Calculated properties

When the (0001) face of ThNH (R-3m) is calculated with r²SCAN, the valence band maximum below the vacuum level is 4.32 eV. When ScGe2VSe6 (F222) is calculated with r2SCAN+rVV10, the energy by which FM order is favored over the best competing order is -27 meV per magnetic atom. We ran LDA on the (111) face of Sc4NbGe3 (I4/mcm) and found that its γ_surf is 1.77 J/m2. We ran the study of doping limits (r2SCAN, against HSE06's band edges) on ZrSn2O6 (P-31m) and found that its n-type dopability limit below the conduction-band minimum (CBM) is 0.66 eV and its p-type dopability limit above the valence band edge is 1.89 eV. We ran r²SCAN on the (112) surface of MgBe7Si8P16 (P-4) and found that its γ_surf is 1.16 J/m2. When Ti10Mo6N15 (P4/mmm) is calculated with r²SCAN, the modulus of rigidity (G) is 177 GPa and the Young's modulus E is 446 GPa. When half-Heusler ZrPtSn is calculated with the study of doping limits (r2SCAN+rVV10, against HSE06's band edges), the p-type dopability limit above the valence band edge is -0.57 eV and the n-type dopability limit below the conduction-band minimum (CBM) is -0.51 eV. When CaAs2O6 (P-31m) is calculated with SCAN, the net magnetization is 0.00 μB/atom. We ran r²SCAN on Ca5Ni6Rh6Ga7 (R-3m) and found that its compression modulus is 123 GPa. When Ta2IrAl3 (Cmcm) is calculated with r²SCAN, the formation energy is -0.64 eV/atom. When La8Ni2RuCu (Pm) is calculated with r2SCAN+rVV10, the ρ_calc is 7.15 g/cm3, the signed distance to the hull of all other phases (positive above) is 11 meV per atom, the cohesive energy per atom is 4.74 eV/atom and the total density of states (TDOS) at EF is 0.89 per eV per atom. When the (0001) face of AcGe3 (P63/mmc) is calculated with r²SCAN, the γ_surf is 0.52 J/m2. We ran G0W0 from r2SCAN (with r2SCAN's spin-orbit coupling added) on Bi6As10O23 (P1) and found that its calculated minimum direct band gap (G0W0+SOC) is 3.20 eV and its calculated difference between the direct and fundamental band gaps (G0W0+SOC) is 0.03 eV. We ran PBEsol on BaPd2Ga2 (Fddd) and found that its V/N is 21.9 Å³/atom. We ran the study of adsorption in HSE06 (starting from r2SCAN's structures) on the (001) face of CoSnTe (Pbca) (remark: at this coverage) and found that its E_ads of COOH (HSE06) is -3.83 eV. We ran r²SCAN on PbY2S4 (Cmcm) and found that its formation energy is -1.91 eV/atom. When the (01-1) face of K5In(CN2)3 (P1) is calculated with r2SCAN+rVV10, the γ_surf is 0.38 J/m2. When Hg2InGa2AlS8 (C2/m) is calculated with HSE06+D3, the calculated electronic band gap is 1.92 eV. We ran r²SCAN on Ge2TeS3 (I-4) and found that its calculated electronic band gap is 1.58 eV. We ran r2SCAN+U on CaFe2(PO4)2(OH) (Pbam) and found that its net magnetization is 0.00 μB/atom. We ran r²SCAN on the (103) surface of IrCu2Zn (P4/nmm) and found that its work function is 4.82 eV. We ran r²SCAN on the (11-23) surface of MgSnO3 (R3c) (remark: may be polar) and found that its γ_surf is 2.01 J/m2. When orthorhombic YFeO3 (Pnma) is calculated with r2SCAN+U, the compression modulus is 194 GPa. When BaCN2 (barium carbodiimide) (I4/mcm) is calculated with r2SCAN+rVV10, the compression modulus is 67 GPa. Experiment gives it a bulk modulus of 69 GPa (tetragonal, powder, 300 K, high-pressure synchrotron X-ray diffraction in diamond anvil cell). When La6Ce3N10 (R3m) is calculated with r²SCAN, the net magnetization is 0.00 μB/atom. When the (032) face of Li13Zn11N12 (Pmm2) is calculated with r²SCAN, the γ_surf is 0.94 J/m2. When Hg2CdZnSe4 (I-4) is calculated with r2SCAN+rVV10, the formation energy is -0.50 eV/atom. We ran r²SCAN on CeCuSi (P63/mmc) and found that its formation energy is -0.64 eV/atom. We ran PBEsol on LiZr2Nb2Ge2O (P4/nmm) and found that its V/N is 16.6 Å³/atom. We ran r²SCAN on Ba4Cu3Te3 (P-3m1) and found that its compression modulus is 36 GPa. We ran r²SCAN on the (0001) face of TiAuB (P-3m1) and found that its γ_surf is 0.88 J/m2. We ran r²SCAN on VMn (Pm-3m) and found that its formation energy is -0.22 eV/atom.